Calculated properties

With PBEsol, we obtain for a neutral vacancy on the sulfur sublattice (VS) (site 2 of 3) in ordered ZnS₀.₃₇₅Se₀.₃₇₅Te₀.₂₅ (space group P3m1, trigonal) (48-site supercell) a calculated largest energy gap near the Fermi level of 0.336 eV and a calculated occupied-unoccupied gap of 0.336 eV.
With MS-PBEl, we obtain for neutral hydrogen at an interstitial site (Hᵢ) in ordered Ga₂Ge₀.₅Si₀.₅O₅ (space group P1̄, triclinic) (32-site supercell) a calculated largest energy gap near the Fermi level of 3.168 eV and a calculated occupied-unoccupied gap of 0.000 eV.
Calculations on Mg2 Pb3 S4 Se1 (space group C2/m, monoclinic) with PBEsol yield a calculated largest energy gap near the Fermi level of 0.302 eV and a calculated occupied-unoccupied gap of 0.302 eV.
Calculations on substitutional carbon on the oxygen site (CO) (4-fold site) in CaIrO3-type MgGeO₃ (1 of 30 replaced) with PBEsol (remark: doubtful) yield a calculated largest energy gap near the Fermi level of 1.143 eV. When undoped MgGeO3 (Pbca) is measured, the optical gap is 5.68 eV (polycrystal, 295 K, diffuse reflectance).